When Mn3Al (I4/mmm) is calculated with r2SCAN, the density of states N(E) averaged over approximately E$_F$ ± 0.2 eV is 0.563 states/eV per atom, the Fermi velocity averaged over the Fermi surface is 2.929 10⁵ m/s, the spin polarization near the Fermi level is -71.27 % and the highest spin moment of any atom is 3.661 μ_B.
When Pt$_2$GaSb (Pmn2$_1$, No. 31) is calculated with PBEsol, the density of states N(E) averaged over approximately E$_F$ ± 0.2 eV is 0.259 states/eV per atom.
We ran PBEsol on Co$_2$NiSi$_6$ (I4/mmm, No. 139) (biaxially strained by +0.8% in the (110) plane) and found that its density of states N(E) averaged over approximately E$_F$ ± 0.2 eV is 0.259 states/eV per atom.
When LiAu$_2$Sb$_2$ (I4/mmm, No. 139) (1 GPa) is calculated with PBE, the density of states N(E) averaged over approximately E$_F$ ± 0.2 eV is 0.296 states/eV per atom.
We ran r2SCAN on HfTi$_2$Nb$_2$N$_5$ (R3m, No. 160) and found that its density of states N(E) averaged over approximately E$_F$ ± 0.2 eV is 0.368 states/eV per atom.
When B2 CoAl (Pm-3m) is calculated with PBE, the density of states N(E) averaged over approximately E$_F$ ± 0.2 eV is 0.451 states/eV per atom and the Fermi velocity averaged over the Fermi surface is 3.070 10⁵ m/s.
We ran PBE on CdGeAs$_4$P$_2$ (P-6m2, No. 187) (12 GPa) and found that its density of states N(E) averaged over approximately E$_F$ ± 0.2 eV is 0.288 states/eV per atom.
We ran PBE on MoMn$_5$Ir$_2$ (Amm2, No. 38) (+1.6% (010) biaxial strain, out-of-plane dimension fixed) and found that its density of states N(E) averaged over approximately E$_F$ ± 0.2 eV is 1.187 states/eV per atom.
We ran r2SCAN on SrRuO$_3$ (Imma, No. 74) and found that its density of states N(E) averaged over approximately E$_F$ ± 0.2 eV is 0.245 states/eV per atom, its spin polarization near the Fermi level is -98.94 % and its highest spin moment of any atom is 1.119 μ_B. As measured, SrRuO3 (Pnma) has an ordered moment of 1.4 μB (for Ru, neutron powder diffraction).
When VGe2Sb (R3m) (+2.4% biaxial strain in the (0001) plane) is calculated with LDA, the density of states N(E) averaged over approximately E$_F$ ± 0.2 eV is 0.767 states/eV per atom, the Fermi velocity averaged over the Fermi surface is 2.416 10⁵ m/s, the energy relative to the unstrained structure is 8.891 meV/atom and the ⟨σ$_∥$⟩ (tension positive) is 2.952 GPa.
When TaZrTe$_4$ (P2/m, No. 10) is calculated with PBE, the density of states N(E) averaged over approximately E$_F$ ± 0.2 eV is 0.529 states/eV per atom.
We ran PBE on an atomically thin sheet of PdTaNbSe$_6$ and found that its density of states N(E) averaged over approximately E$_F$ ± 0.2 eV is 0.185 states/eV per atom.